ScIn3Al2N6 (P3m1), +1.5% uniaxial strain along [0001]
functional: PBEsol
theoretical band gap Eg: 0.69 eV

KAsO2 (potassium arsenite) (R-3m)
functional: MACE-MPA-0 (machine-learned potential)
cell volume per atom: 14.7 Å^3/atom
expt.: KAsO2 (Pbcm): volume = 18.03 Å³/atom (diffraction)

Ta3N5 (tantalum(V) nitride) (Imm2), +1.5% biaxial strain in the (001) plane
functional: PBEsol
cell volume per atom: 11.6 Å^3/atom
expt.: unstrained Ta3N5 (Cmcm): volume = 12.82 Å³/atom (diffraction)

HfAgGa2 (P4/mmm)
functional: r2SCAN
lattice parameter a: 4.176 Å
unit-cell parameter c: 3.921 Å
mass per unit volume: 10.34 g/cm3
mean nearest-neighbour distance: 2.864 Å
shortest Hf nearest-neighbour distance: 2.864 Å
maximum first-shell bond length around hafnium: 2.953 Å

ordered W0.5Mo0.5N (P-3m1)
functional: PET-OMAD-S (machine-learned potential)
cell volume per atom: 9.9 Å^3/atom

CsCl-type CuZr, +2% biaxial strain in the (111) plane, other dimensions held
functional: PBEsol
mean nearest-neighbour distance: 2.793 Å
shortest Cu nearest-neighbour distance: 2.793 Å
maximum first-shell bond length around copper: 2.843 Å

LiAgO (F-43m)
functional: MS2
cell volume per atom: 12.7 Å^3/atom

CdSiN2 (P-6m2), on the lattice of ZnSiN2
functional: LDA
average DOS within approximately ±0.2 eV of the Fermi level: 0.343 states/eV per atom
⟨vF⟩: 5.827 10⁵ m/s